LaFeIrSi$_2$ (I-4m2, #119)
functional: DFT-r2SCAN
maximum local magnetic moment: 1.76 μB
magnetization: 0.00 T
abs(P(E$_F$)): 0.00 %
magnetic energy difference ΔE = E$_{other}$ − E$_{FM}$ (lowest-energy other order): -38 meV per magnetic atom

LiSbF$_6$ (R-3, #148)
functional: DFT-r2SCAN
volume per atom: 12.8 Å³ per atom

Zn$_2$Mn$_3$O$_8$ (P6$_3$mc, #186)
functional: DFT-HSE06
remark: the magnetic order is undecided
maximum local magnetic moment: 2.59 μB
magnetization: 0.79 T
magnetic energy difference ΔE = E$_{other}$ − E$_{FM}$ (lowest-energy other order): 0.0 meV per magnetic atom

Ag$_8$Cd$_{16}$Ga$_7$AlS$_{32}$(010) slab (Cm, #8)
functional: DFT-r2SCAN
surface energy: 0.46 J m⁻²

VOCl (Pmmn)
functional: r²SCAN+rVV10
formation enthalpy: -2.26 eV per atom
measured: formation enthalpy = -607 kJ/mol (298 K)

Ba$_5$YO$_6$ (C2/m, #12), neutral O vacancy (VO), oxygen chemical potential at its upper limit
functional: r²SCAN+rVV10
defect formation enthalpy ΔH$_f$: 6.80 eV

Au$_9$Si$_2$O$_8$(NO$_3$) (P1, #1), (01-1) surface
functional: DFT-r2SCAN
remark: may be polar
surface energy: 0.23 J m⁻²

Ag$_7$Al$_2$ (P-3m1, #164)
functional: DFT-r2SCAN
formation enthalpy: -0.01 eV per atom

Ca$_{16}$Cr$_{15}$TeO$_{48}$ (P-1, #2)
functional: r²SCAN+U
bulk modulus B$_0$: 190 GPa

Ca$_8$Zr$_3$RuO$_{16}$ (C2/m, #12)
functional: DFT-HSE06
calculated band gap: 2.57 eV

Ac$_6$OsO$_{12}$ (R-3, #148)
functional: DFT-r2SCAN
formation enthalpy: -3.13 eV per atom

RhIn$_3$ (P4$_2$/mnm, #136)
functional: r²SCAN+rVV10
net spin moment: 0.00 μB/atom

ZrNiGa (P-62m, #189)
functional: r²SCAN+rVV10
calculated density: 7.89 g/cm^3
energy relative to competing phases: -48 meV atom⁻¹
cohesive energy of the solid: 5.34 eV per atom
DOS at E$_F$: 0.29 per eV per atom

TeSe$_5$ (C2, #5)
functional: DFT-HSE06
calculated direct band gap: 1.49 eV
calculated band gap with SOC: 1.32 eV

Ca2Ge7O16 (P-4b2), Zn on Ge's site
functional: the study of a defect (r²SCAN, against HSE06's band edges, with one trapped carrier's self-interaction removed)
ΔE$_f$ of the defect at midgap under optimal growth conditions for its formation: 2.73 eV

In$_2$TiO$_5$ (Pnma, #62)
functional: HSEsol
volume per atom: 11.5 Å³ per atom

Ga2AlN3 (Cmc21)
functional: DFT-HSE06
calculated direct band gap: 4.05 eV
calculated band gap with SOC: 4.04 eV
measured: Ga2AlN3 (alloy, P63mc): band gap = 4.09 eV (film, photoluminescence peak)

MgZnS$_2$ (P-4m2, #115)
functional: G0W0 from r²SCAN (with r²SCAN's spin-orbit coupling added)
smallest direct bandgap in single-shot GW (G₀W₀) with spin–orbit effects: 4.46 eV
calculated G0W0+SOC direct–fundamental gap difference: 0.00 eV

Li$_2$MnN$_2$ (Ibam, #72)
functional: DFT-r2SCAN
shear elastic modulus: 51 GPa
Young's modulus (Y): 130 GPa

Sr7Au3 (P63mc)
functional: r²SCAN+rVV10
shear elastic modulus: 8 GPa
Young's modulus (Y): 22 GPa

BaZnO2 (P3121), start: r²SCAN
functional: G0W0 from r²SCAN
minimum over k of E$_c$(k) − E$_v$(k) in r2SCAN-based G0W0: 4.43 eV
smallest vertical gap minus band gap by single-shot GW on r2SCAN orbitals: 0.00 eV

Hf$_2$InN(10-11) slab (P6$_3$/mmc, #194)
functional: DFT-r2SCAN
workfunction: 3.87 eV

HfGe (Fm-3m)
functional: DFT-r2SCAN
volume per atom: 19.9 Å³ per atom

Zr$_{15}$TaO$_{32}$ (P1, #1)
functional: DFT-r2SCAN
shear elastic modulus: 93 GPa
Young's modulus (Y): 242 GPa

MgCd3Se4 (I-42m)
functional: r²SCAN+rVV10
calculated density: 5.06 g/cm^3
energy relative to competing phases: 7 meV atom⁻¹
cohesive energy of the solid: 2.98 eV per atom

Li5ReN4 (Pmmn)
functional: DFT-r2SCAN
CB to CB+1 separation ΔE at the CBM k-point: 0.38 eV
closest approach in energy of the top valence band to the next lower band around the VBM: 0.00 eV
effective hole mass m$_h$* along the direction of smallest mass: 1.54 m_0
largest principal effective mass of holes: 5.53 m_0
splitting between the spin-up and spin-down valence band maxima: 0.00 eV
energy separation between the highest and second-highest valence bands at the VBM k-point: 0.18 eV

CuPtSbS3 (P212121)
functional: DFT-HSE06
net spin moment: 0.00 μB/atom

Ba3SrNb2O9 (P-3m1)
functional: DFT-r2SCAN
volume per atom: 15.7 Å³ per atom
measured: Ba3SrNb2O9 (P63/mmc): volume = 16.33 Å³/atom (diffraction)

NaLiZnO$_2$ (C2/m, #12)
functional: DFT-r2SCAN
formation enthalpy: -1.69 eV per atom

Nb$_2$ReMn$_3$ (P6$_3$/mmc, #194)
functional: DFT-r2SCAN
maximum local magnetic moment: 2.78 μB
magnetization: 0.00 T
abs(P(E$_F$)): 0.00 %
magnetic energy difference ΔE = E$_{other}$ − E$_{FM}$ (lowest-energy other order): -106 meV per magnetic atom

AgCuHgGeTe4 (I-4), (110) surface
functional: r²SCAN+rVV10
surface energy: 0.48 J m⁻²

corundum-type Ga$_2$O$_3$(10-11) slab
functional: DFT-r2SCAN
surface energy: 1.62 J m⁻²